Computed values

compound  space group  case  theory  remark  result  experiment
L12 La<sub>3</sub>In  -  -  MACE-MPA-0 (machine-learned potential)  -  K<sub>0</sub> 37 GPa  -
GaAlSb<sub>2</sub>  Pmn2<sub>1</sub>  -  SevenNet-l3i5 (machine-learned potential)  -  Debye temperature from elastic constants 203.2 K  -
Cs<sub>3</sub>La<sub>3</sub>Si<sub>2</sub>Cl<sub>4</sub>  Cc  -  DFT (PBE)  -  cell volume per atom 39.2 A^3/atom  -
BaSrZr2O6  P4/mmm  at 12 GPa  DFT (LDA)  -  computed direct band gap 3.420 eV  -
Ru<sub>11</sub>Ni  Pmm2  -  SevenNet-l3i5 (machine-learned potential)  -  cell volume per atom 13.8 A^3/atom  -
ilmenite-type ZnSnO3  R-3  -  DFT (PBE)  -  ρ<sub>calc</sub> 6.482 g/cm^3; mean nearest-neighbour (NN) spacing 2.053 angstrom; unit-cell parameter a 5.371 angstrom; lattice constant c 14.28 angstrom; d<sub>min</sub>(Sn–any atom) 2.068 angstrom  a = 5.284, c = 14.091 Å (powder, X-ray diffraction)
Mo<sub>2</sub>Ni  Fm-3m  -  MACE-MPA-0 (machine-learned potential)  without LO-TO splitting  ω<sub>max</sub>(Γ) 136 cm⁻¹  -
La2CrNiO6  R-3  -  PBE+U  -  maximum site-projected spin moment 1.940 μ_B  -
HfTaSi<sub>4</sub>  F222  -  DFT (PBEsol)  doubtful: it includes the strain energy of another functional's geometry  formation energy per atom -0.58 eV atom⁻¹  -
TaAlCo4  F-43m  -  MACE-MPA-0 (machine-learned potential)  without LO-TO splitting  ω<sub>max</sub>(Γ) 364 cm⁻¹  -
RbLaAsCl  R3m  -  PET-OMAD-S (machine-learned potential)  -  C<sub>44</sub> 19.19 GPa  -
NbMoCSi  Pmm2  -  DFT (PBEsol)  without LO-TO splitting  ω<sub>max</sub>(Γ) 643 cm⁻¹  -
Ga<sub>2</sub>InBAs<sub>4</sub>  Pm  (001) in-plane biaxial strain of +3.6%, no out-of-plane cell relaxation  DFT (PBEsol)  -  energy relative to the unstrained structure 28.96 meV atom⁻¹; avg. in-plane stress (+ = tension) 5.490 GPa  -
Ba2ZrTiO6  Amm2  +2% biaxial strain in the (001) plane  DFT (PBE)  -  electron effective mass m* 2.00 m0  -
Se  P3<sub>1</sub>21  (0001)-plane biaxial strain: +1.5%  PBE+D3(BJ)  -  softest optical mode frequency at q = 0 (negative if unstable) 123.7 cm⁻¹  -
LaGaO3  Imma  -0.75% uniaxial strain along [001]  MACE-MPA-0+D3(BJ) (machine-learned potential)  -  cell volume per atom 11.9 A^3/atom  unstrained LaGaO3 (Pnma): volume = 11.78 Å³/atom (diffraction)